Simulation summary

Q: What does sX-LDA give for RbLaSe2 (space group R-3m)?
A: The volume per atom is 32.5 Å^3/atom.
In experiments on it, the volume is 33.60 Å³/atom (153 K, diffraction).

Q: What does DFT-PBEsol give for Cs2NaNF6 (space group Fm-3m)?
A: The formation energy from the elements is -1.58 eV per atom.

Task: estimate the r²SCAN+SOC result for ordered Hf0.5Zr0.5WSi2 (space group Pmmm).
Answer: volume per atom 15.8 Å^3/atom

Q: What does EV93 give for ordered YSc0.5In0.5N2 (space group Pmmm)?
A: The electron effective mass m* is 0.25 mₑ.

Q: What does r²SCAN+rVV10 give for Zr2TiS6 (space group P-31m)?
A: The formation energy from the elements is -1.75 eV per atom.

Q: What does optB88-vdW give for NaGaO2 (sodium gallate) (space group R-3m)?
A: The electron effective mass m* is 0.23 mₑ.

Q: What does DFT-HSE06 give for Zr6GaP2 (space group P-62m) (+3% isotropic strain within the (0001) plane)?
A: The calculated energy band gap is 0.00 eV.

Task: estimate the DFT-PBEsol result for ordered Ba0.5Sr0.5Al2S4 (space group C222) (-2% isotropic strain within the (100) plane).
Answer: E_strained − E_unstrained 4.477 meV atom⁻¹ and mean in-plane normal stress in the tension-positive convention -1.583 GPa

Task: estimate the r²SCANh result for Ac2SiI2 (space group P-3m1).
Answer: calculated energy band gap 0.92 eV

Task: estimate the DFT-PBEsol result for ordered YAl0.75Ga0.25O3 (space group P-1).
Answer: formation energy from the elements -3.31 eV per atom

Task: estimate the MACE-MPA-0 (machine-learned potential) result for BaMgYTaO6 (space group F-43m).
Answer: minimum optical phonon frequency ω_min at the Γ point (imaginary modes negative) -271.4 cm⁻¹

Q: What does rev-vdW-DF2 give for Cd2Al2Se3Te2 (space group P-3m1) (+1.5% isotropic strain within the (0001) plane)?
A: The volume per atom is 28.1 Å^3/atom.

Q: What does SevenNet-l3i5 (machine-learned potential) give for Cs2InCl5 (space group P4/mmm)?
A: The formation energy from the elements is -1.65 eV per atom.

Q: What does PET-OMat-S (machine-learned potential) give for La4NiO8 (space group Cmmm) ([001] axis strained uniaxially by -0.5%)?
A: The volume per atom is 13.9 Å^3/atom.

Task: estimate the DFT-r2SCAN result for Sc2Hf2Pd9Pt3 (space group Cm).
Answer: volume per atom 15.8 Å^3/atom

Q: What does MACE-MPA-0 (machine-learned potential) give for CdSnZn2Te4 (space group C2/m)?
A: The Hill shear modulus is 15.89 GPa, the Young's modulus (Voigt–Reuss–Hill average) is 42.70 GPa, the Poisson's ratio (Voigt–Reuss–Hill average) is 0.343, the isotropic aggregate VP is 3.159 km/s, the transverse elastic wave velocity in the polycrystal is 1.543 km/s and the Debye characteristic temperature from elastic data is 171.8 K.